Calculated properties

Formula, Symmetry, Case, experimental value, Theory, Remark, Highest optical phonon frequency at Γ [cm⁻¹]
CaAl2SnO6, R-3, at 3 GPa, -, GGA-PBEsol, without LO-TO splitting, 645
Fe2NiCu, Cm, -, -, EAM (force field), without LO-TO splitting, 283
CaCd2As2, P-3m1, "under biaxial strain of +3% in the (0001) plane, other dimensions fixed", -, WC, without LO-TO splitting, 180
InGa2Al3As6, Pm, -, -, r²SCAN, without LO-TO splitting, 371
Be3Mg, P-6m2, -, -, GGA-PBEsol, without LO-TO splitting, 615
2H-silicon carbide, -, "under biaxial strain of +2% in the (11-20) plane, other dimensions fixed", "unstrained SiC (3-layer polytype, F-43m): highest zone-centre phonon 795 cm⁻¹ (Raman)", MEAM (force field), without LO-TO splitting, 1193
ordered GaAs0.75P0.25, P-43m, at the lattice parameters of In4As3P, -, GFN1-xTB (tight binding), without LO-TO splitting, 221
2H-AgGaO2, P63/mmc, -, "AgGaO2 (3-layer polytype, R-3m): highest zone-centre phonon 674 cm⁻¹ (powder, Raman)", LDA, without LO-TO splitting, 712
cadmium chloride, R-3m, -, -, PET-OMat-S+D3(BJ) (machine-learned potential), without LO-TO splitting, 221
Ru5Ir3Ag2, Cmmm, -, -, PET-OMat-S (machine-learned potential), without LO-TO splitting, 216
ordered Sn0.3125Si0.6875, Pm, -, -, PET-MAD-S 1.6 (machine-learned potential), without LO-TO splitting, 474
cobalt distannide, I4/mcm, -, -, PET-OMat-S (machine-learned potential), without LO-TO splitting, 214